At the TM level, Sn2Pb3SeTe4 (space group Imm2) shows a theoretical direct gap Eg,dir of 0.314 eV.
According to r²SCAN+rVV10, Nb substituting for Al (15-fold site) in Fe3Al2Si3 (space group P-1) (1 in 8) has a M_tot per cell of 2 μ_B and a largest local magnetic moment (spin contribution) of 0.890 μ_B.
According to rVV10, VPO5 (vanadyl phosphate) (space group P4/nmm) has a volume per atom of 12 Å3/atom. Experimentally, VPO5 (Pnma) has a volume of 11.87 Å³/atom (diffraction).
According to SG4, the InCdTlBr6(11-20) surface (space group P312) (14.0-Å-thick slab) has a theoretical direct gap Eg,dir of 2.848 eV.
At the DFT (PBEsol) level, MoBaF6 (space group R-3m) (remark: without LO-TO splitting) shows a top zone-centre optical mode of 608 cm-1.
According to optPBE-vdW, a neutral palladium antisite on the copper site (Pd_Cu) (site 3 of 4) in Cu8PdSc3 (space group P3m1) (36-atom host supercell) has an electronic DOS in a window of about ±0.4 eV centered on the Fermi energy of 0.623 states/eV per atom.
According to r²SCAN+SOC, the BaGeAs(11-20) surface (space group P-6m2) (9.2-Å-thick slab) has an E_vac − EF of 3.1 eV.
According to hybrid DFT (HSE06), the InPtY2(110) surface (space group P4/mmm) (12.5-Å-thick slab) has an electronic DOS in a window of about ±0.2 eV centered on the Fermi energy of 0.568 states/eV per atom.
According to DFT (LDA), a neutral Sn vacancy (site 4 of 4) in Sn4GeSi7 (space group Cm) (36-atom cell, from the pure elements) (remark: doubtful: it includes the strain energy of another functional's geometry) has an E_f of 1.0 eV.
According to DFT (r2SCAN), a neutral arsenic vacancy (V_As) in GaAsS3Se (space group P1) (relative to the pure elements, supercell of 36 atoms) has an E_f of 2.2 eV.
At the HISS level, a (101) film of VMo4Si3 (about 11 Å thick (on the ordered crystal's own axes)) shows an E_vac − EF of 4.3 eV.
According to DFT (r2SCAN), Zn2Rh3Mo (space group P4/mmm) has a formation energy from the elements of -0.4 eV per atom.